First-principles data

Within r2SCAN+U, ferric molybdate (P-1, #2) is found to have a volume of 14.8 Å³/atom.
Within r2SCAN+rVV10, Zr6OsCl15 (Im-3m, #229) is found to have a volume of 24.9 Å³/atom.
Be2CoCl6 (C2/c, #15) was studied in r2SCAN+U, where its volume equals 22.9 Å³/atom.
Within r2SCAN, Ag2AuZn3 (Fmmm, #69) is found to have a volume of 15.8 Å³/atom.
Within r2SCAN, Cu2Au8In (C2/m, #12) is found to have a volume of 16.8 Å³/atom.
Within r2SCAN, HoPtGe (Pnma, #62) is found to have a volume of 19.0 Å³/atom.
Y6C2SeS3 (C2/m) was studied in r2SCAN, where its volume equals 20.2 Å³/atom.
CrFe5Al4 (P4/mmm, #123) was studied in r2SCAN, where its volume equals 12.3 Å³/atom.
FeV(PO4)2F2 (P-1) was studied in r2SCAN+U, where its volume equals 11.6 Å³/atom.
Within r2SCAN, silver fluoride (P63/mcm, #193) is found to have a volume of 15.9 Å³/atom. Experimentally, AgF (Fm-3m) has a volume of 14.89 Å³/atom (diffraction).
Within r2SCAN+rVV10, C4H16Cl4CuN2O2 (C2/c, #15) is found to have a volume of 10.2 Å³/atom.
NaBiCl4 (C2/c) was studied in r2SCAN+rVV10, where its volume equals 29.7 Å³/atom.
Within r2SCAN+rVV10, cesium tetrabromocadmate (P21/c, #14) is found to have a volume of 39.2 Å³/atom. Measurements on Cs2CdBr4 (Pnma) find a volume of 40.60 Å³/atom (diffraction).
Within r2SCAN+rVV10, K6InBi3 (P-1, #2) is found to have a volume of 42.1 Å³/atom.
strontium tantalum oxynitride (Pmn21, #31) was studied in r2SCAN, where its volume equals 13.1 Å³/atom.
Within r2SCAN, Pb4CdF10 (R-3m, #166) is found to have a volume of 16.4 Å³/atom.
La4CrOSe6 (Pmn21, #31) was studied in r2SCAN, where its volume equals 24.6 Å³/atom.
Ba2SrLaO4 (P2/m, #10) was studied in r2SCAN, where its volume equals 18.9 Å³/atom.
Within r2SCAN+rVV10, VSbSe (C2/m, #12) is found to have a volume of 23.5 Å³/atom.
Zr2Ag3Au2 (Cmmm) was studied in r2SCAN, where its volume equals 18.6 Å³/atom.
Ca4IrIn (C2/c, #15) was studied in r2SCAN, where its volume equals 29.5 Å³/atom.
Cs2AgPdCl5 (P4/mmm, #123) was studied in r2SCAN+rVV10, where its volume equals 29.0 Å³/atom.
Sc4Ir3Ga (P4/mmm) was studied in r2SCAN, where its volume equals 17.0 Å³/atom.
Within r2SCAN, CaAl2SiO6 (C2/c, #15) is found to have a volume of 13.5 Å³/atom.